DFT results

LiCdInSe₃ (space group Cm, no. 8), -1.2% (001) biaxial strain by GGA-PBEsol → lowest optical phonon at the zone centre (negative if imaginary) 41.97 cm⁻¹
Ga₃AlAs₂Sb₂ (space group Pmm2, no. 25) by GGA-PBEsol → volume 25.7 Å³/atom
La4S2TeSeH4 (space group C2/m), +1.6% biaxial strain in the (001) plane by TPSSh → calculated band gap 2.64 eV
ZrS (space group P4/nmm, no. 129) by LDA → volume 17.0 Å³/atom; vs lab value: volume 19.88 Å³/atom (diffraction)
Hg₇Se₅Te₂ (space group R-3m, no. 166) by GGA-PBEsol → volume 24.0 Å³/atom
Ir₂Cu₂Ni (space group C2/m, no. 12) by AM05 → calculated band gap 0.00 eV
2H-WS2 (space group P63/mmc), -1.5% uniaxial strain along [1-100] by r2SCAN+D3(BJ) → calculated smallest direct gap 1.976 eV; vs lab value: unstrained WS2 (P63/mmc): smallest direct gap 2.0 eV (300 K, A exciton transition energy, exciton binding not added)
NaInSnF₆ (space group P312, no. 149), +1% (0001) biaxial strain by HSE06 → calculated band gap 4.45 eV
ScZrCo₄ (space group F-43m, no. 216) by HSE06 → calculated band gap 0.00 eV
WN₂ (space group Fd-3m, no. 227), +2.4% (001) biaxial strain by r²SCAN → density 4.487 g/cm³, mean distance to the nearest neighbour 1.855 Å, shortest distance from W to its first shell of neighbours 1.855 Å, longest distance from W to its first shell of neighbours 1.855 Å, strain normal to the (001) plane -3.547 %; vs lab value: unstrained WN2 (hexagonal): density 7700 kg/m³
InGe₂ (space group C2/m, no. 12) by GGA-PBEsol → lowest optical phonon at the zone centre (negative if imaginary) 51.90 cm⁻¹
BaScMg₂In₂ (space group P-3m1, no. 164) by r²SCAN → energy of formation -0.39 eV/atom